compound  space group  system  theory  remark  result  experimental value
Bi2SSe2  Pnma  -  r2SCAN+D4  -  G 11 GPa; elastic modulus 29 GPa  -
Ti(HPO4)2·H2O  P2_1/c  -  r2SCAN+rVV10  -  cell volume per atom 9.8 Å³ per atom  volume 10.18 Å³/atom (diffraction)
BGa3Mo2Zr3  P6_3/mcm  (10-10) slab  PBEsol  -  electron work function 4.96 eV  -
In3AlO6  Pna21  (010) surface  r²SCAN  -  surface energy 1.35 J/m²  -
PbTe23S12O84  P1  -  r2SCAN+rVV10  -  formation energy per atom -1.26 eV atom⁻¹  -
BeF48Mn16Sr7  Cm  -  HSE06  -  formation energy per atom -3.23 eV atom⁻¹  -
D019 Co3W  -  -  r²SCAN  -  bulk modulus K 254 GPa  -
PdSe3Si  P4/m  -  rev-vdW-DF2  -  cell volume per atom 24.3 Å³ per atom  -
Al2S2Si  R-3m  -  r2SCAN+D4  -  magnetization M 0.00 μB per atom  -
In2GaAl9Sb12  Pm  -  r2SCAN+rVV10  -  bulk modulus K 55 GPa  -
La8CuNi3O16  C2/m  (110) surface, on: anion  r2SCAN+U  -  H adsorption energy at an anion site -0.89 eV  -
rock-salt YSb  Fm-3m  (100) surface  r2SCAN+rVV10  -  electron work function 4.12 eV  -
BrClCs2F4Te  P-1  -  r²SCAN  -  bulk modulus K 10 GPa  -
CaKSrTe4Y  Imma  -  HSE06  -  calculated bandgap 2.15 eV  -
Co2H  Pbcn  -  r²SCAN  -  cell volume per atom 7.7 Å³ per atom  -
Ga2LiNaTe4  I-4  -  r2SCAN+rVV10  -  formation energy per atom -0.68 eV atom⁻¹  -
Ge  Cmmm  -  r2SCAN+rVV10  -  magnetization M 0.00 μB per atom  -
half-Heusler CoSnTi  -  -  r²SCAN  -  site magnetic moment (max.) 1.03 μ_B; net magnetization 0.00 T; absolute spin polarisation at the Fermi level 0.00 %; E(lowest non-FM order) − E(FM) -21 meV per magnetic atom  saturation moment per atom 0.119 μB (C1_b half-Heusler)
Ca6MgCu22  I4mm  -  r²SCAN  -  formation energy per atom -0.06 eV atom⁻¹  -
Ca2BiTaO6  R3  -  r²SCAN  -  bulk modulus K 120 GPa  -
Mn4MoN5  P6_3/mmc  neutral N-site vacancy, μ_N at the N-rich limit  r²SCAN  -  formation energy E_f 0.80 eV  -
Cu8PbSe12Si3  P1  -  r2SCANh  -  calculated bandgap 0.36 eV  -
BCo4Y  P6/mmm  (21-30) slab  r²SCAN  -  surface energy 2.25 J/m²  -
Sc3HfSn8  C222  -  r²SCAN  -  calculated bandgap 0.00 eV  -
B2C2Nd2SeTe  Aea2  -  r2SCAN+rVV10  -  bulk modulus K 75 GPa  -
BaCaPd4Si4  C2  -  r²SCAN  -  G 28 GPa; elastic modulus 78 GPa  -
O25Ti12  C2/m  -  r²SCAN  -  density ρ 3.76 g/cm^3; ΔE vs. competing phases 18 meV atom⁻¹; cohesive energy 6.66 eV atom⁻¹  -
Ni2IrPt2  P2/m  (001) surface  r²SCAN  -  r²SCAN ΔE_ads(F) -0.23 eV  -
NaCl-type CdSe  -  -  r2SCAN+rVV10  -  density ρ 7.03 g/cm^3; cohesive energy 2.68 eV atom⁻¹; total density of states (TDOS) at EF 0.043 per eV per atom  CdSe (P63mc): density 5.74 g/cm³ (300 K), cohesive energy 2.46 eV per atom (Born-Haber cycle)
Ga3W  Immm  -  r²SCAN  -  site magnetic moment (max.) 0.44 μ_B; net magnetization 0.00 T; absolute spin polarisation at the Fermi level 0.00 %; E(lowest non-FM order) − E(FM) -15.8 meV per magnetic atom  -
Y2Mn2O7  Fd-3m  (110) surface  r²SCAN  may be polar  surface energy 1.57 J/m²  -
ZrAl2Si  I4/mmm  -  r²SCAN  -  formation energy per atom -0.47 eV atom⁻¹  -